At the HSE06@PBE level, an isolated sheet of boron oxide (B2O3) in R-3c (1 layer) shows a theoretical energy gap of 7.59 eV. As measured, bulk B2O3 (amorphous) has an optical gap of 7.2 eV.

At the rev-vdW-DF2 level, GeSb2Se2Te2 in R3m shows an average electron effective mass of 0.12 m0.

At the GGA-PBEsol level, ScGa3O6 in R3 shows a harmonic mean of the directional hole effective masses of 1.874 m0, a highest Γ-point phonon frequency of the simulation cell of 658.2 cm⁻¹ and an alloy formation enthalpy from the R-3c parent compounds Sc2O3 and Ga2O3 of 24.19 meV/atom.

According to LDA, a substitutional Pb impurity at the Ga site (site 3 of 3) in Ga3AlAs2P2 in P1 (1 in 12) (remark: doubtful: it includes the strain energy of another functional's geometry) has a substitution energy E_sub of 2.03 eV.

According to GGA-PBE, AlInGa6Sb6As2 in Imm2 has an alloy formation enthalpy from the Amm2 parent compounds InGa3Sb3As and AlGa3Sb3As of 1.299 meV/atom.

At the GGA-PBEsol level, a substitutional F impurity at the N site (next to 6 Nb) in TaNbN2 in P-6m2 (25% F) shows a unit cell dimension a of 2.915 Å, a lattice constant c of 13.65 Å, a mean distance between the dopant and its 6 nearest neighbours of 2.536 Å and a per-atom volume change ΔV/V0 of 17.91 %.

At the GGA-PBEsol level, a substitutional Sb impurity at the Sn site (site 2 of 2) in NbSn2 in Fddd (12.5% Sb) shows a unit cell dimension a of 5.578 Å, a unit-cell edge length b of 9.817 Å, a lattice constant c of 19.13 Å, a mean distance between the dopant and its 15 nearest neighbours of 3.351 Å and a per-atom volume change ΔV/V0 of -0.424 %.

According to GGA-PBE, BaTaS3(10-10) in P63/mmc (6.0 Å film) has an average nearest-neighbour interatomic distance of 2.627 Å, a film thickness (nucleus to nucleus) of 4.043 Å and a minimum atomic pair distance r_min of 2.478 Å.

At the PBE+D3(BJ) level, Fe substituting for Nb in NbWS4 in P-6m2 (1 in 4) (remark: doubtful) shows a N(E) within ~0.4 eV of EF of 0.148 states/eV per atom.

At the HSE level, beta-manganese pyrovanadate (remark: not the ground state) shows a maximum atom-resolved spin moment of 4.069 μB. As measured, Mn2V2O7 (alpha, triclinic, P-1) has an ordered moment of 5.19 μB (single crystal, for Mn, 4 K, single-crystal neutron diffraction refinement).

At the rev-vdW-DF2 level, a neutral vacancy on the Zr sublattice (next to 3 C and 3 N) in HfZr2CN2 in P3m1 (24-atom cell, from the pure elements) (remark: doubtful: it includes the strain energy of another functional's geometry) shows an E_form of 5.30 eV.

According to PET-OMat-S (machine-learned potential), Cu3Sn(100) in Pmmn (4.3 Å film) has a surface energy σ of 0.97 J m-2.

At the r²SCAN level, the (111) face of silicon (Si) (9.4 Å film, hydrogen-capped) shows a conduction band minimum below the vacuum level of 3.64 eV.

At the LAK level, LaYTaNbO8 in C2 shows a theoretical energy gap of 4.22 eV.

At the r²SCAN level, a substitutional Ti impurity at the Hf site in rock-salt hafnium carbide in Fm-3m (1 in 16) shows a unit cell dimension a of 4.618 Å, a mean distance between the dopant and its 6 nearest neighbours of 2.276 Å and a per-atom volume change ΔV/V0 of -1.015 %.

According to GGA-PBE, the (11-20) surface of CoAg in R-3m (6.8 Å film) has an E_vac − EF of 4.27 eV.

At the PBE+D4 level, a neutral Cu vacancy in Au3Cu in Pm-3m (32-atom cell) shows a N(E) within ~0.4 eV of EF of 0.288 states/eV per atom.

According to GGA-PBEsol, trirutile Ta2VO6 (remark: not the ground state; doubtful: the moment doesn't fit the electron count, so bands are partly filled on this k-mesh) has a maximum atom-resolved spin moment of 2.186 μB.

At the GGA-PBE level, the (100) surface of rutile VO2 in P42/mnm (6.8 Å film) shows an E_vac − EF of 5.33 eV. Experimentally, VO2 (P21/c) has a work function of 4.81 eV.

At the GGA-PBEsol level, the (11-20) surface of CsKBr2 in P-3m1 (9.4 Å film) shows an IP of 5.76 eV.

According to GGA-PBEsol, monoclinic nickel diphosphide has a V/N of 14.2 Å3/atom. When it is measured, the volume is 14.50 Å³/atom (diffraction).

At the optB88-vdW level, a substitutional Sb impurity at the In site (site 2 of 2) in InGa2N3 in P3m1 (1 in 6) (remark: doubtful: it includes the strain energy of another functional's geometry) shows a substitution energy E_sub of 1.95 eV.

At the GGA-PBEsol level, a (11-20) slab of titanium (Ti) (about 9 Å thick) (remark: doubtful) shows a N(E) within ~0.2 eV of EF of 1.106 states/eV per atom.

At the GGA-PBEsol level, fluorite-type PtGa2(110) in Fm-3m (4.2 Å film) shows an average nearest-neighbour interatomic distance of 2.544 Å, a film thickness (nucleus to nucleus) of 2.163 Å and a minimum atomic pair distance r_min of 2.544 Å.

At the GGA-PBE level, TaNb in Pm-3m shows a ρ of 12.50 g/cm³, an average nearest-neighbour interatomic distance of 2.869 Å, a mean Nb–neighbor distance (8 nearest neighbors) of 2.869 Å and a mean Ta–neighbor distance (8 nearest neighbors) of 2.869 Å.

At the GGA-PBE level, AuIn2 in P4/nmm shows a V/N of 24.2 Å3/atom. As measured, AuIn2 (Fm-3m) has a volume of 22.91 Å³/atom (diffraction).

According to r2SCAN+SOC, Ru3Pt(100) in Imm2 (8.1 Å film) has a N(E) within ~0.2 eV of EF of 1.362 states/eV per atom.

According to r2SCAN+rVV10, an isolated sheet of alpha-tin monoxide in P4/nmm (1 layer) has a conduction band minimum below the vacuum level of 2.44 eV. Measurements on SnO (P4/nmm) find an electron affinity of 3.8 eV (printed film about 4 nm thick, UPS).

At the rev-vdW-DF2 level, an isolated sheet of GeBiSbTe4 in R3m (1 layer) shows an IP of 5.21 eV.

At the GGA-PBEsol level, WMo3N2(100) in Imm2 (6.3 Å film) (remark: doubtful) shows a N(E) within ~0.2 eV of EF of 0.668 states/eV per atom.

At the r²SCAN level, Mg4SnSiO8 in F-43m shows a V/N of 10.4 Å3/atom.

At the r²SCAN level, Sr2Sc2CAs2 in P-6m2 shows a unit cell dimension a of 4.062 Å and a lattice constant c of 12.56 Å.